Calculated properties

Task: estimate the r2SCAN+rVV10 result for rhombohedral Sb2TeSe2 in R3m.
Answer: shear modulus 21 GPa and Young's modulus 52 GPa

Experiment gives FeVMoO7 (P-1) a volume of 14.30 Å³/atom (153 K, diffraction).
Task: estimate the r2SCAN+U result for triclinic FeVMoO7 in P-1.
Answer: volume 14.4 Å³/atom

Q: What does DFT-r2SCAN give for cubic Lu2MgTe4 in Fd-3m?
A: The density is 6.20 g/cm³, the energy above competing phases is 0 meV/atom and the cohesive energy is 4.20 eV/atom.

Q: What does DFT-r2SCAN give for orthorhombic Y2Cu2Ge3 in Cmcm (spin-orbit: if heavy)?
A: The resistivity at 300 K of a square wire 8 nm wide in r2SCAN, with any correction for spin-orbit coupling is 64.7 μΩ cm.

Q: What does DFT-r2SCAN give for orthorhombic CuRuO4 in Cmmm?
A: The shear modulus is 87 GPa and the Young's modulus is 229 GPa.

Q: What does DFT-r2SCAN give for tetragonal Al2SiSe in I-42d?
A: The lattice thermal conductivity in its best direction at 300 K by the Boltzmann equation in r2SCAN is 18.44 W/(m K).

Task: estimate the DFT-r2SCAN result for orthorhombic Ba3Rh3Tl in Cmcm.
Answer: bulk modulus 48 GPa

Q: What does DFT-r2SCAN give for the (112) surface plane of tetragonal Ta4FeGa in P4/mcc?
A: The surface energy is 2.71 J/m2.

Q: What does DFT-r2SCAN give for the (21-30) surface plane of hexagonal YHg3 in P63/mmc (remark: perhaps lowered by a distortion)?
A: The surface energy is 0.74 J/m2.

Q: What does DFT-r2SCAN give for Cd2Mn3O8 in C2/m?
A: The largest atomic moment is 2.54 μB, the magnetisation is 0.00 T and the lead of parallel spins over the best other order is -2 meV per magnetic atom.

Experimentally, LiBeAs (P4/nmm) has a volume of 14.57 Å³/atom (diffraction).
Q: What does DFT-HSE06 give for tetragonal LiBeAs in P4/nmm?
A: The volume is 14.3 Å³/atom.

Q: What does DFT-HSE06 give for triclinic TaSb3O8 in P-1?
A: The computed band gap is 3.42 eV.

Task: estimate the derived from Berry phases for the Born charges (r2SCAN+U) result for In3VO6 in Ia-3.
Answer: largest principal Born charge of V 3.83 e

Q: What does r2SCAN+rVV10 give for cubic ordered CdTe0.25S0.75 in P-43m?
A: The largest acousto-optic figure of merit for longitudinal sound is 8.45 10⁻¹⁵ s³/kg, the largest Brillouin figure n⁷p²/ρv is 20.0 10⁻⁹ m² s/kg, the change of the mean refractive index with pressure is -3.47 10⁻³ per GPa and the largest stress-optic coefficient is 34.34 per TPa.

Task: estimate the HSEsol, of the electrons alone, at long wavelengths result for LaGaTe2 in P21/m.
Answer: birefringence 0.352 and refractive index 3.707

Task: estimate the r2SCAN, harmonic result for Ti2Al4C5 in R-3m.
Answer: lowest optical phonon at Γ (negative if imaginary) by r2SCAN 124 cm⁻¹, highest phonon at Γ without the LO shift by r2SCAN 818 cm⁻¹, lowest phonon among the waves that double the cell (negative if imaginary) by r2SCAN 66 cm⁻¹, most imaginary phonon (negative, or 0 if there is none) by r2SCAN 0 cm⁻¹, top of the phonon spectrum by r2SCAN 881 cm⁻¹ and mean phonon frequency by r2SCAN 455 cm⁻¹

Task: estimate the DFT-r2SCAN result for monoclinic NaGaGe2O6 in C2/c.
Answer: lattice thermal conductivity in its best direction at 300 K by the Boltzmann equation in r2SCAN 4.68 W/(m K) and rise in the lattice thermal conductivity in r2SCAN at 300 K with one isotope of each element 0.37 %

Q: What does r2SCAN+rVV10 give for cubic La3SbO in Pm-3m?
A: The volume is 25.1 Å³/atom.

Task: estimate the r2SCAN, on the structure from HSE06 result for InGeSe3 in P-31m.
Answer: electronic permittivity in r2SCAN 6.87

Task: estimate the DFT-r2SCAN result for cubic Sc3ZnN in Pm-3m.
Answer: volume 16.9 Å³/atom

Task: estimate the DFT-r2SCAN result for the (111) surface plane of tetragonal TaMo2B2 in P4/mbm.
Answer: work function 4.65 eV

Q: What does DFT-r2SCAN give for the (110) surface plane of cubic SiS2 (silicon disulfide) in Fd-3m?
A: The surface energy is 0.33 J/m2.

Q: What does DFT (LDA) give for the (101) surface plane of orthorhombic Cr2B3 in Cmcm (without spin polarization)?
A: The surface energy is 2.66 J/m2.

Q: What does r2SCAN+U give for orthorhombic FeTi2O5 (iron dititanate) in Cmcm (temperature: 166)?
A: The share of the heat-carrying phonons' scattering that is by four-phonon collisions at 166 K by the Boltzmann equation in r2SCAN+U is 4.5 % and the free path beyond which half of the heat is carried at 166 K by the Boltzmann equation in r2SCAN+U is 139.1 nm.